First-principles data

We ran DFT-PBEsol on Mn3Si4 (I4/mmm) and found that its min. optical phonon freq. at Γ (imag. as negative) is 92.20 cm⁻¹.

We ran DFT-PBEsol on IrBa$_{2}$O$_{6}$ (Fm$\bar{3}$m) and found that its min. optical phonon freq. at Γ (imag. as negative) is 39.16 cm⁻¹.

Experiment gives MgTi2O5 (Cmcm) a formation enthalpy of -2509 kJ/mol (298 K, NIST-JANAF thermochemical tables). When MgTi2O5 (Pmmn) is calculated with WC, the formation energy from the elements is -3.11 eV atom⁻¹.

We ran PET-OMat-S+D3(BJ) (machine-learned potential) on SnTeSe4 (C2/m) and found that its mean atomic volume is 26.3 A^3/atom.

We ran r²SCAN+D3(BJ) on AsOF (Pna21) (+2% uniaxial strain along [001]) and found that its min. optical phonon freq. at Γ (imag. as negative) is 51.91 cm⁻¹.

When ordered Mg$_{0.25}$Zn$_{0.75}$S$_{0.75}$Se$_{0.25}$ (Amm2) (under biaxial strain of -2% in the (001) plane) is calculated with DFT-HSE06, the calculated direct band gap is 3.074 eV.

When AgAuZrMg (F$\bar{4}$3m) is calculated with DFT-PBEsol, the average DOS within approximately ±0.2 eV of the Fermi level is 0.453 states/eV per atom, the ⟨v$_{F}$⟩ is 4.944 10⁵ m/s, the Voigt–Reuss–Hill shear modulus is 38.77 GPa, the VRH-averaged elastic modulus E is 104.8 GPa, the elastic stiffness c11 is 144.3 GPa and the elastic stiffness c12 is 104.6 GPa.

We ran HSE06+D3(BJ) on ZrTiS6 (Pm) (+1.8% shear strain between [010] and [001]) and found that its calculated direct band gap is 1.473 eV, its total energy per atom referenced to zero strain is 0.550 meV per atom and its shear stress is 0.519 GPa.

When Ag$_{3}$Ti (P6$_{3}$/mmc) (under biaxial strain of +2% in the (0001) plane) is calculated with DFT-HSE06, the calculated electronic band gap is 0.00 eV.

We ran DFT-PBEsol on CuV$_{2}$S$_{4}$ (Imm2) (under an applied pressure of 5 GPa) and found that its min. optical phonon freq. at Γ (imag. as negative) is 52.05 cm⁻¹.

When Sn$_{2}$Cd$_{2}$Sr (I4/mmm) is calculated with DFT-r2SCAN, the average DOS within approximately ±0.2 eV of the Fermi level is 0.299 states/eV per atom, the direction-averaged Drude plasma frequency is 3.732 eV, the intraband plasma frequency ω$_{p}$ (E ∥ ab) is 3.938 eV, the Drude plasma frequency for light polarized along c is 3.281 eV, the mean ρ$_{0}$ × λ over crystal directions is 26.71 10⁻¹⁶ Ω m² and the ρ$_{0λ}$ within the basal plane is 25.67 10⁻¹⁶ Ω m².

We ran MACE-MPA-0 (machine-learned potential) on AuNb$_{3}$N (Pm$\bar{3}$m) and found that its mean atomic volume is 15.4 A^3/atom.

We ran r²SCAN+D4 on CaBaOS (P6$_{3}$mc) and found that its min. optical phonon freq. at Γ (imag. as negative) is 50.56 cm⁻¹, its relative permittivity ε$_{r}$ (electronic contribution, averaged over directions) is 3.682, its polarization-averaged long-wavelength refractive index is 1.919 and its birefringence (n$_{e}$ − n$_{o}$) is -0.009.

When ordered Ba$_{0.5}$Sr$_{0.5}$SO$_{4}$ (R$\bar{3}$) is calculated with HISS+SOC, the min. optical phonon freq. at Γ (imag. as negative) is 65.19 cm⁻¹.

We ran DFT-r2SCAN on Mo$_{2}$TaN$_{3}$ (Amm2) and found that its formation energy from the elements is -0.71 eV atom⁻¹.

When CuZrY$_{4}$ (P4/mmm) is calculated with DFT-HSE06, the calculated electronic band gap is 0.00 eV.

In experiments on SiC (P3m1) at ambient pressure, the volume is 10.34 Å³/atom (diffraction). When 10H-SiC (P3m1) (under an applied pressure of 16 GPa) is calculated with DFT (LDA), the mean atomic volume is 9.5 A^3/atom.

When ordered Sn$_{0.125}$Ge$_{0.125}$Si$_{0.75}$ (Pmm2) (under +4.5% shear between [010] and [001]) is calculated with PBE0, the calculated electronic band gap is 1.33 eV.

When LaHO$_{2}$ (P2$_{1}$/m) is calculated with DFT-HSE06, the calculated electronic band gap is 5.45 eV.

When Al$_{2}$CuAg (I$\bar{4}$m2) is calculated with PET-OMat-S (machine-learned potential), the mean atomic volume is 15.2 A^3/atom.

In experiments on SnFeCo2 (Fm-3m), the saturation moment per atom is 1.295 μB (film, 5 K, magnetometry). When SnFeCo$_{2}$ (P4/mmm) is calculated with DFT-r2SCAN, the magnetic moment is 1.48 Bohr magnetons per atom.

When B$_{7}$N$_{2}$P$_{4}$As (R3m) is calculated with DFT-r2SCAN, the formation energy from the elements is -0.21 eV atom⁻¹.

We ran r²SCAN+rVV10 on Cu$_{5}$Cr (P4/mmm) (remark: not the ground state; doubtful) and found that its average DOS within approximately ±0.2 eV of the Fermi level is 0.500 states/eV per atom.

When InLuSe$_{2}$ (Cm) is calculated with DFT (LDA) (remark: doubtful: it includes the strain energy of another functional's geometry), the formation energy from the elements is -1.19 eV atom⁻¹.